Calculations on BeCd₅S₃Se₃ [P3m1] with r²SCAN yield an atomic volume of 25.2 Å³ per atom. With PET-OMat-S (machine-learned potential), we obtain for SnAg₂Au₂ [C2/c] an atomic volume of 19.2 Å³ per atom. With HSE06@PBE, we obtain for ZnCN₂ [I4̄2d] a theoretical minimum direct energy gap of 5.297 eV. Calculations on Zr5CdPb3 [P63/mcm] (-1% biaxial strain in the (0001) plane) with PBEsol yield a mean density of states in a window of roughly ±0.4 eV centred on EF of 0.749 states/eV per atom, an elastic strain energy of 4.097 meV per atom and a mean in-plane stress σ∥ (positive = tensile) of -2.673 GPa. With PET-OMat-S (machine-learned potential), we obtain for PdZn₂PtLa₄ [Pmm2] an atomic volume of 26.6 Å³ per atom. With LDA, we obtain for CuAl2-type FeGe₂ (+4.5% [110]/[001] shear strain) a magnetic moment of 0.32 Bohr magnetons per atom. With r2SCAN+rVV10, we obtain for AlIrO₄ [I4₁md] (under 10 GPa) a mean density of states in a window of roughly ±0.4 eV centred on EF of 0.283 states/eV per atom. With TASK, we obtain for ZnGaInO₄ [R3m] a theoretical VBM–CBM gap of 2.71 eV. In experiments on ZnGaInO4 (R-3m), the band gap is 3.27 eV (powder, optical gap).